Calculated properties

We ran r²SCAN on Ca₃B₂N₄ in Pnnm and found that its Pugh's ratio B/G is 1.97, its compressional wave velocity is 7.87 km s⁻¹, its transverse acoustic velocity is 4.33 km s⁻¹, its Debye sound velocity vD is 4.83 km s⁻¹, its Debye temperature θD is 590 K and its amorphous limit of the lattice thermal conductivity is 1.5 W/m·K.
When La3CO2 in Immm is calculated with r²SCAN (remark: metallic, and in good metals electrons carry most of the heat), the Pugh's ratio B/G is 1.85, the compressional wave velocity is 5.39 km s⁻¹, the transverse acoustic velocity is 3.02 km s⁻¹, the Debye sound velocity vD is 3.36 km s⁻¹, the Debye temperature θD is 379 K and the amorphous limit of the lattice thermal conductivity is 0.91 W/m·K.
We ran r²SCAN on AlNi₉Ti₂ in P4/mmm (remark: metallic, and in good metals electrons carry most of the heat) and found that its Pugh's ratio B/G is 2.02, its compressional wave velocity is 6.60 km s⁻¹, its transverse acoustic velocity is 3.61 km s⁻¹, its Debye sound velocity vD is 4.02 km s⁻¹, its Debye temperature θD is 535 K and its amorphous limit of the lattice thermal conductivity is 1.5 W/m·K.
We ran r²SCAN+rVV10 on VYSeS₃ in P1̄ and found that its Pugh's ratio B/G is 1.90, its compressional wave velocity is 3.16 km s⁻¹, its transverse acoustic velocity is 1.76 km s⁻¹, its Debye sound velocity vD is 1.96 km s⁻¹, its Debye temperature θD is 199 K and its amorphous limit of the lattice thermal conductivity is 0.43 W/m·K.
We ran r²SCAN+rVV10 on Al₂TeS₂ in I4₁md and found that its Pugh's ratio B/G is 1.38, its compressional wave velocity is 4.48 km s⁻¹, its transverse acoustic velocity is 2.72 km s⁻¹, its Debye sound velocity vD is 3.01 km s⁻¹, its Debye temperature θD is 305 K and its amorphous limit of the lattice thermal conductivity is 0.64 W/m·K.
We ran r²SCAN on Sr2Cu2S3 in C2/m and found that its Pugh's ratio B/G is 1.66, its compressional wave velocity is 4.13 km s⁻¹, its transverse acoustic velocity is 2.39 km s⁻¹, its Debye sound velocity vD is 2.65 km s⁻¹, its Debye temperature θD is 280 K and its amorphous limit of the lattice thermal conductivity is 0.62 W/m·K.
We ran r²SCAN+rVV10 on Ba2MgZrSe5 in Cmc21 and found that its Pugh's ratio B/G is 1.82, its compressional wave velocity is 3.75 km s⁻¹, its transverse acoustic velocity is 2.11 km s⁻¹, its Debye sound velocity vD is 2.35 km s⁻¹, its Debye temperature θD is 229 K and its amorphous limit of the lattice thermal conductivity is 0.48 W/m·K.
We ran r²SCAN on Ni₃Co in I4/mmm (remark: metallic, and in good metals electrons carry most of the heat) and found that its Pugh's ratio B/G is 2.07, its compressional wave velocity is 6.23 km s⁻¹, its transverse acoustic velocity is 3.38 km s⁻¹, its Debye sound velocity vD is 3.77 km s⁻¹, its Debye temperature θD is 511 K and its amorphous limit of the lattice thermal conductivity is 1.5 W/m·K.
We ran r²SCAN on Ga₄Ir₃NiLa₂ in P4̄m2 (remark: metallic, and in good metals electrons carry most of the heat) and found that its Pugh's ratio B/G is 4.31, its compressional wave velocity is 4.07 km s⁻¹, its transverse acoustic velocity is 1.71 km s⁻¹, its Debye sound velocity vD is 1.94 km s⁻¹, its Debye temperature θD is 218 K and its amorphous limit of the lattice thermal conductivity is 0.59 W/m·K.
When Y2AuIn in P4/mmm is calculated with r²SCAN (remark: metallic, and in good metals electrons carry most of the heat), the Pugh's ratio B/G is 2.23, the compressional wave velocity is 3.81 km s⁻¹, the transverse acoustic velocity is 2.02 km s⁻¹, the Debye sound velocity vD is 2.26 km s⁻¹, the Debye temperature θD is 230 K and the amorphous limit of the lattice thermal conductivity is 0.51 W/m·K.
We ran r²SCAN on SnAl₅Sr₄Ba in P6̄m2 (remark: metallic, and in good metals electrons carry most of the heat) and found that its Pugh's ratio B/G is 1.78, its compressional wave velocity is 4.14 km s⁻¹, its transverse acoustic velocity is 2.35 km s⁻¹, its Debye sound velocity vD is 2.61 km s⁻¹, its Debye temperature θD is 251 K and its amorphous limit of the lattice thermal conductivity is 0.51 W/m·K.
When Ir₃LaSi₂ in Imma is calculated with r²SCAN (remark: metallic, and in good metals electrons carry most of the heat), the Pugh's ratio B/G is 1.89, the compressional wave velocity is 5.24 km s⁻¹, the transverse acoustic velocity is 2.92 km s⁻¹, the Debye sound velocity vD is 3.25 km s⁻¹, the Debye temperature θD is 379 K and the amorphous limit of the lattice thermal conductivity is 0.95 W/m·K.
We ran r²SCAN+rVV10 on SiF₄ in I4̄3m and found that its Pugh's ratio B/G is 2.17, its compressional wave velocity is 2.86 km s⁻¹, its transverse acoustic velocity is 1.53 km s⁻¹, its Debye sound velocity vD is 1.71 km s⁻¹, its Debye temperature θD is 209 K and its amorphous limit of the lattice thermal conductivity is 0.56 W/m·K.
When InPd₈ in I4/mmm is calculated with r²SCAN (remark: metallic, and in good metals electrons carry most of the heat), the Pugh's ratio B/G is 3.63, the compressional wave velocity is 4.55 km s⁻¹, the transverse acoustic velocity is 2.04 km s⁻¹, the Debye sound velocity vD is 2.30 km s⁻¹, the Debye temperature θD is 276 K and the amorphous limit of the lattice thermal conductivity is 0.78 W/m·K.
When In₂Y₄O in P2₁/m is calculated with r²SCAN (remark: metallic, and in good metals electrons carry most of the heat), the Pugh's ratio B/G is 1.96, the compressional wave velocity is 4.25 km s⁻¹, the transverse acoustic velocity is 2.34 km s⁻¹, the Debye sound velocity vD is 2.61 km s⁻¹, the Debye temperature θD is 261 K and the amorphous limit of the lattice thermal conductivity is 0.56 W/m·K.
When ZnIrMg₂ in Cmcm is calculated with r²SCAN (remark: metallic, and in good metals electrons carry most of the heat), the Pugh's ratio B/G is 1.93, the compressional wave velocity is 4.53 km s⁻¹, the transverse acoustic velocity is 2.51 km s⁻¹, the Debye sound velocity vD is 2.80 km s⁻¹, the Debye temperature θD is 327 K and the amorphous limit of the lattice thermal conductivity is 0.82 W/m·K.
When Au₂GdSi₂ in I4/mmm is calculated with r²SCAN (remark: metallic, and in good metals electrons carry most of the heat), the Pugh's ratio B/G is 2.38, the compressional wave velocity is 4.24 km s⁻¹, the transverse acoustic velocity is 2.20 km s⁻¹, the Debye sound velocity vD is 2.46 km s⁻¹, the Debye temperature θD is 277 K and the amorphous limit of the lattice thermal conductivity is 0.69 W/m·K.
When IrScSi₃ in I4mm is calculated with r²SCAN (remark: metallic, and in good metals electrons carry most of the heat), the Pugh's ratio B/G is 2.93, the compressional wave velocity is 5.53 km s⁻¹, the transverse acoustic velocity is 2.68 km s⁻¹, the Debye sound velocity vD is 3.01 km s⁻¹, the Debye temperature θD is 355 K and the amorphous limit of the lattice thermal conductivity is 0.95 W/m·K.
We ran r²SCAN+U on Ca(VO)₂(PO₄)₂·4H₂O in P1 and found that its Pugh's ratio B/G is 2.08, its compressional wave velocity is 6.87 km s⁻¹, its transverse acoustic velocity is 3.72 km s⁻¹, its Debye sound velocity vD is 4.15 km s⁻¹, its Debye temperature θD is 586 K and its amorphous limit of the lattice thermal conductivity is 1.8 W/m·K.
We ran r²SCAN on NiFe₂P in I4̄ (remark: metallic, and in good metals electrons carry most of the heat) and found that its Pugh's ratio B/G is 2.49, its compressional wave velocity is 6.07 km s⁻¹, its transverse acoustic velocity is 3.11 km s⁻¹, its Debye sound velocity vD is 3.48 km s⁻¹, its Debye temperature θD is 464 K and its amorphous limit of the lattice thermal conductivity is 1.4 W/m·K.
When Ga₅AgCo₄ in P4/mmm is calculated with r²SCAN (remark: metallic, and in good metals electrons carry most of the heat), the Pugh's ratio B/G is 2.51, the compressional wave velocity is 4.99 km s⁻¹, the transverse acoustic velocity is 2.54 km s⁻¹, the Debye sound velocity vD is 2.85 km s⁻¹, the Debye temperature θD is 364 K and the amorphous limit of the lattice thermal conductivity is 1.0 W/m·K.
When ZrTeSe in P3m1 is calculated with r²SCAN+rVV10, the Pugh's ratio B/G is 1.43, the compressional wave velocity is 3.17 km s⁻¹, the transverse acoustic velocity is 1.90 km s⁻¹, the Debye sound velocity vD is 2.11 km s⁻¹, the Debye temperature θD is 205 K and the amorphous limit of the lattice thermal conductivity is 0.42 W/m·K.
We ran r²SCAN on NiNa₂KO₂ in I4/mmm and found that its Pugh's ratio B/G is 4.05, its compressional wave velocity is 4.47 km s⁻¹, its transverse acoustic velocity is 1.93 km s⁻¹, its Debye sound velocity vD is 2.18 km s⁻¹, its Debye temperature θD is 256 K and its amorphous limit of the lattice thermal conductivity is 0.72 W/m·K.
We ran r²SCAN on CrSi₂ in Fddd and found that its Pugh's ratio B/G is 1.39, its compressional wave velocity is 9.05 km s⁻¹, its transverse acoustic velocity is 5.49 km s⁻¹, its Debye sound velocity vD is 6.06 km s⁻¹, its Debye temperature θD is 798 K and its amorphous limit of the lattice thermal conductivity is 2.2 W/m·K. Experimentally, CrSi2 (P6222) has a Debye temperature of 793 K (single crystal, from elastic constants, from the single-crystal elastic constants of Nakamura).
We ran r²SCAN on MgNi3 in R-3m (remark: metallic, and in good metals electrons carry most of the heat) and found that its Pugh's ratio B/G is 2.13, its compressional wave velocity is 5.99 km s⁻¹, its transverse acoustic velocity is 3.22 km s⁻¹, its Debye sound velocity vD is 3.60 km s⁻¹, its Debye temperature θD is 461 K and its amorphous limit of the lattice thermal conductivity is 1.3 W/m·K.
We ran r²SCAN+rVV10 on C₂H₃N in Cmc2₁ and found that its Pugh's ratio B/G is 1.62, its compressional wave velocity is 4.34 km s⁻¹, its transverse acoustic velocity is 2.52 km s⁻¹, its Debye sound velocity vD is 2.80 km s⁻¹, its Debye temperature θD is 395 K and its amorphous limit of the lattice thermal conductivity is 1.2 W/m·K.
When NaBNH₅ in Pbca is calculated with r²SCAN+rVV10, the Pugh's ratio B/G is 2.10, the compressional wave velocity is 4.58 km s⁻¹, the transverse acoustic velocity is 2.47 km s⁻¹, the Debye sound velocity vD is 2.76 km s⁻¹, the Debye temperature θD is 398 K and the amorphous limit of the lattice thermal conductivity is 1.2 W/m·K.
When CaAl₂O₇B₂ in R32 is calculated with r²SCAN, the Pugh's ratio B/G is 2.91, the compressional wave velocity is 7.82 km s⁻¹, the transverse acoustic velocity is 3.80 km s⁻¹, the Debye sound velocity vD is 4.27 km s⁻¹, the Debye temperature θD is 539 K and the amorphous limit of the lattice thermal conductivity is 1.5 W/m·K.
When V₅Ba₅O₁₄ in C2/m is calculated with r²SCAN+U, the Pugh's ratio B/G is 2.38, the compressional wave velocity is 5.25 km s⁻¹, the transverse acoustic velocity is 2.73 km s⁻¹, the Debye sound velocity vD is 3.05 km s⁻¹, the Debye temperature θD is 372 K and the amorphous limit of the lattice thermal conductivity is 1.0 W/m·K.
We ran r²SCAN on AlPd₆Zr in P4/mmm (remark: metallic, and in good metals electrons carry most of the heat) and found that its Pugh's ratio B/G is 2.49, its compressional wave velocity is 5.23 km s⁻¹, its transverse acoustic velocity is 2.67 km s⁻¹, its Debye sound velocity vD is 2.99 km s⁻¹, its Debye temperature θD is 359 K and its amorphous limit of the lattice thermal conductivity is 0.96 W/m·K.
When In₄Mg₂Ca in I4/mmm is calculated with r²SCAN (remark: metallic, and in good metals electrons carry most of the heat), the Pugh's ratio B/G is 5.43, the compressional wave velocity is 3.24 km s⁻¹, the transverse acoustic velocity is 1.24 km s⁻¹, the Debye sound velocity vD is 1.41 km s⁻¹, the Debye temperature θD is 144 K and the amorphous limit of the lattice thermal conductivity is 0.37 W/m·K.
We ran r²SCAN on Ir₂O₅ in C2/c (remark: metallic, and in good metals electrons carry most of the heat) and found that its Pugh's ratio B/G is 1.92, its compressional wave velocity is 5.57 km s⁻¹, its transverse acoustic velocity is 3.09 km s⁻¹, its Debye sound velocity vD is 3.44 km s⁻¹, its Debye temperature θD is 466 K and its amorphous limit of the lattice thermal conductivity is 1.4 W/m·K.